## Ru3CuZn4 (Cmcm)
PET-OMat-S (machine-learned potential) results
remark: without LO-TO splitting
ω$_{max}$(Γ): 255 1/cm

## Cd3BeSeTe3 (P3m1)
PET-OMat-S (machine-learned potential) results
remark: without LO-TO splitting
ω$_{max}$(Γ): 442 1/cm

## Mg$_{2}$GeO$_{4}$ (magnesium orthogermanate) (I-42d, #122)
r²SCAN results
remark: without LO-TO splitting
ω$_{max}$(Γ): 779 1/cm
measured: Mg2GeO4 (Fd-3m): highest zone-centre phonon 777 cm⁻¹ (powder, Raman)

## YIn2AlAs4 (I4/mmm)
PET-MAD-S 1.6 (machine-learned potential) results
remark: without LO-TO splitting
ω$_{max}$(Γ): 300 1/cm

## BaCdAsF (P4/nmm, #129), under uniaxial strain of +1.5% in the [001] direction
PBEsol results
remark: without LO-TO splitting
ω$_{max}$(Γ): 251 1/cm

## Ga$_{2}$TaSbO$_{8}$ (Cmmm, #65)
MACE-MPA-0 (machine-learned potential) results
remark: without LO-TO splitting
ω$_{max}$(Γ): 785 1/cm

## Mo5Ag2 (C2/m)
PBEsol results
remark: without LO-TO splitting
ω$_{max}$(Γ): 242 1/cm

## Cr2TiZr2N5 (R3m)
MACE-MPA-0 (machine-learned potential) results
remark: without LO-TO splitting
ω$_{max}$(Γ): 482 1/cm

## Na$_{2}$AlGaTe$_{4}$ (Pc, #7)
PET-OMat-S (machine-learned potential) results
remark: without LO-TO splitting
ω$_{max}$(Γ): 318 1/cm

## NbTiMoCo (P4mm, #99)
PET-OMat-S (machine-learned potential) results
remark: without LO-TO splitting
ω$_{max}$(Γ): 287 1/cm

## NiInSn (R3m, #160)
SevenNet-0 (machine-learned potential) results
remark: without LO-TO splitting
ω$_{max}$(Γ): 174 1/cm

## Mn$_{6}$WFe (Amm2, #38)
PET-OMat-S (machine-learned potential) results
remark: without LO-TO splitting
ω$_{max}$(Γ): 291 1/cm

## Hf2TiPd2Ni2Sb4 (Pm)
PET-OMat-S (machine-learned potential) results
remark: without LO-TO splitting
ω$_{max}$(Γ): 235 1/cm

## In6AlSb7 (R3)
LDA results
remark: without LO-TO splitting
ω$_{max}$(Γ): 298 1/cm

## Ba$_{3}$SrFe$_{2}$Se$_{9}$ (P3m1, #156)
r²SCAN results
remark: not the ground state; without LO-TO splitting
ω$_{max}$(Γ): 210 1/cm

## MgAl$_{2}$GeO$_{6}$ (R-3, #148)
PBEsol results
remark: without LO-TO splitting
ω$_{max}$(Γ): 682 1/cm

## ZnTi2Te4 (C2/m)
PBEsol results
remark: without LO-TO splitting
ω$_{max}$(Γ): 261 1/cm

## Si$_{4}$SO$_{7}$ (R3, #146)
MACE-MPA-0 (machine-learned potential) results
remark: without LO-TO splitting
ω$_{max}$(Γ): 858 1/cm

## Pd9NiSb2 (P4/mmm)
PET-OMat-S (machine-learned potential) results
remark: without LO-TO splitting
ω$_{max}$(Γ): 204 1/cm

## Cu$_{2}$NiSn (P4/nmm, #129)
PET-OMat-S (machine-learned potential) results
remark: without LO-TO splitting
ω$_{max}$(Γ): 218 1/cm

## CaAg$_{2}$ (P6/mmm, #191)
PET-OMat-S (machine-learned potential) results
remark: without LO-TO splitting
ω$_{max}$(Γ): 146 1/cm

## Ag$_{2}$CuIn$_{2}$ (C2/m, #12)
PET-OMat-S (machine-learned potential) results
remark: without LO-TO splitting
ω$_{max}$(Γ): 143 1/cm

## Mg$_{2}$La$_{2}$Sb$_{2}$N (I4/mmm, #139)
MACE-MPA-0 (machine-learned potential) results
remark: without LO-TO splitting
ω$_{max}$(Γ): 377 1/cm

## YTiPd6 (Pmm2)
SevenNet-l3i5 (machine-learned potential) results
remark: without LO-TO splitting
ω$_{max}$(Γ): 200 1/cm

## L21 VFe$_{2}$Al
r²SCAN results
remark: without LO-TO splitting
ω$_{max}$(Γ): 394 1/cm

## marcasite-type iron diselenide (Pnnm, #58)
WC results
remark: without LO-TO splitting
ω$_{max}$(Γ): 310 1/cm

## Sr2UMgO6 (Fm-3m)
PBEsol+U results
remark: without LO-TO splitting
ω$_{max}$(Γ): 803 1/cm

## Co$_{2}$Ag$_{3}$Ru$_{3}$ (Amm2, #38)
MACE-MPA-0 (machine-learned potential) results
remark: doubtful: it relaxed to a cell whose proportions differ from the given one's by over 8%; without LO-TO splitting
ω$_{max}$(Γ): 196 1/cm

## CrPd$_{12}$Zn$_{3}$ (P4/mmm, #123)
PBEsol results
remark: without LO-TO splitting
ω$_{max}$(Γ): 231 1/cm

## Hf$_{3}$Nb$_{4}$N$_{7}$ (C2/m, #12)
MACE-MPA-0 (machine-learned potential) results
remark: without LO-TO splitting
ω$_{max}$(Γ): 588 1/cm

## MnFeCo2Ni4 (Pmm2)
PET-OMat-S (machine-learned potential) results
remark: without LO-TO splitting
ω$_{max}$(Γ): 282 1/cm

## La$_{4}$In$_{5}$O$_{13}$ (Pbam, #55)
PBEsol results
remark: without LO-TO splitting
ω$_{max}$(Γ): 539 1/cm